Computed values

## ordered Ba0.25Sr0.75 [Fm-3m, cubic]
PET-OMAD-S (machine-learned potential) results
B_0: 10 GPa

## Ga3AlPAs2Sb [Cm, monoclinic]
PBEsol results
B_0: 68 GPa

## Li2NaSb [P63mc, hexagonal]
LDA results
B_0: 28 GPa

## Sn2Cd2Pb2TeSe5 [Cm, monoclinic]
PET-OMat-S (machine-learned potential) results
B_0: 37 GPa

## Ga3Al3AsP5 [Cm, monoclinic]
GFN1-xTB (tight binding) results
B_0: 65 GPa

## Ca4Se3S [Pm-3m]
r2SCAN results
B_0: 54 GPa

## CoCu [R-3m]
PET-OMat-S (machine-learned potential) results
B_0: 169 GPa

## Sn2CuAu [P-6m2, hexagonal]
MACE-MPA-0 (machine-learned potential) results
B_0: 70 GPa

## ordered Hf0.5Zr0.5N [P4/mmm, tetragonal]
SevenNet-0 (machine-learned potential) results
B_0: 270 GPa

## body-centered cubic Mo
r2SCAN results
B_0: 272 GPa
experiment: bulk modulus 261 GPa (293 K)

## Ga4Al2P3As3 [P1, triclinic]
PBEsol results
B_0: 78 GPa

## Co3Ti2HfGe2Si [Pm, monoclinic]
MACE-MPA-0 (machine-learned potential) results
B_0: 178 GPa

## ZrNb2CN2 [I4/mmm]
MACE-MPA-0 (machine-learned potential) results
B_0: 291 GPa

## Mo2WTa [P2/m, monoclinic]
PBEsol results
B_0: 275 GPa

## Co4Fe [I4/mmm, tetragonal]
PBEsol results
B_0: 224 GPa

## Zn8Se2Te3S3 [Pm, monoclinic]
PET-MAD-S 1.6 (machine-learned potential) results
B_0: 59 GPa

## Al2Ga2ScLu3O12 [R3, rhombohedral]
SevenNet-0 (machine-learned potential) results
B_0: 154 GPa

## Al4P2AsSb [Pmm2, orthorhombic]
GFN1-xTB (tight binding) results
B_0: 69 GPa

## ilmenite-type TaLiO3
vdW-DF2 results
B_0: 82 GPa
experiment: TaLiO3 (trigonal, R3c): bulk modulus 126.36 GPa (298 K, adiabatic, Hill average of single-crystal elastic constants)

## AsP3 [R-3m]
LDA results
B_0: 65 GPa

## SbAs3P4 [P1]
PET-MAD-S 1.6+D3(BJ) (machine-learned potential) results
remark: doubtful: it relaxed to a cell whose proportions differ from the given one's by over 8%
B_0: 27 GPa

## ordered InAs0.25P0.75 [P-43m, cubic]
PBE results
B_0: 57 GPa

## ScVGe4 [F222]
MACE-MPA-0 (machine-learned potential) results
B_0: 119 GPa

## cubic diamond (C)
LDA results
B_0: 469 GPa
experiment: bulk modulus 442 GPa (diamond, ultrasonic measurement)